Computed values

Formula, Space group, Case, Theory, Remark, Result, experimental value
W3MoSi8, P2/m, "Nb substituting for W (site 1 of 2), 1 in 6", MACE-MPA-0 (machine-learned potential), -, substitutional energy -0.26 eV, -
GaAl2N3 (gallium aluminum nitride), "P-3m1, no. 164", "(11-20) surface, 8.7-Å-thick slab", HSE06@PBE, -, computed energy gap 1.71 eV, "GaAl2N3 (alloy, P63mc): band gap 4.87 eV (film, optical transmittance and reflectance)"
MgSc2Ga2 intermetallic, "P4/mbm, no. 127", "(100) surface, 7.2-Å-thick slab", r2SCAN, -, surface energy per unit area 1.56 J/m^2, -
Ge2SeTe, "Cm, no. 8", -, GLLB-SC, doubtful, hole eff. mass (directional harmonic avg.) 0.255 m0, -
GaAlN2, P3m1, "(11-20) surface, 6.2 Å film", HSE06@PBE, -, electron affinity 3.07 eV, -
BiSbS3, "P2_1/m, no. 11", "ultrathin sheet, 1-layer-thick film", PBE+D3(BJ), -, electron affinity 5.12 eV, -
AlGa2N3 (aluminum gallium nitride), "Imm2, no. 44", "neutral missing N atom (next to 1 Al and 3 Ga), 30-atom simulation cell", PBE0@PBE, -, computed largest spacing between adjacent energy levels near the Fermi level 2.273 eV; computed HOMO-LUMO energy gap ΔEHL 1.454 eV; M_tot per cell 1 Bohr magnetons; largest single-site spin moment (m_max) 0.122 Bohr magnetons, "AlGa2N3 (alloy, P63mc): band gap 4.09 eV (film, photoluminescence peak)"
GaCuPCl, "R3m, no. 160", -, PBE, -, CBM effective mass 0.17 m0, -
rock-salt PbS, -, -, HSE06, -, computed energy gap 0.74 eV, "band gap 0.42 eV (NaCl type, 300 K, direct)"
Nb2WMo2 intermetallic, "R-3m, no. 166", "(0001) surface, 13.8-Å-thick slab", PBEsol, -, surface energy per unit area 3.56 J/m^2, -
high-temperature clinoenstatite (MgSiO3), "C2/c, no. 15", "(001) surface, 9.9-Å-thick slab", SevenNet-0 (machine-learned potential), -, surface energy per unit area 1.10 J/m^2, -
rock-salt LiCl(110) surface, -, 3.6-Å-thick slab, HSE06@PBE, -, computed lowest direct bandgap 6.473 eV, bulk LiCl (Fm-3m): band gap 9.4 eV
MnFe2CoNi2, P2/m, "(001) surface, 12.2 Å film", PBE, -, vacuum work function 4.77 eV, -
ferroelectric NaNO2(100) surface, -, 5.3-Å-thick slab, PBE+D2, -, valence band maximum below the vacuum level 5.25 eV, -
Bi2SeTe2, "R3m, no. 160", "ultrathin sheet, 1-layer-thick film", LDA, doubtful, valence band maximum below the vacuum level 6.09 eV, -
ilmenite NbLiO3, -, -, PBE, -, cell volume per atom 11.5 Å^3/atom, volume 11.26 Å³/atom (diffraction)